Compound & Symmetry & System & experiment & Functional & Volume [Å³/atom] \\
\hline
zircon-type scandium vanadate & I4$_1$/amd & +2% biaxial strain in the (001) plane & unstrained ScVO4 (I41/amd): volume = 11.72 Å³/atom (diffraction) & r²SCAN & 12 \\
TiGeO$_4$ & I-4 & - & - & LDA & 18 \\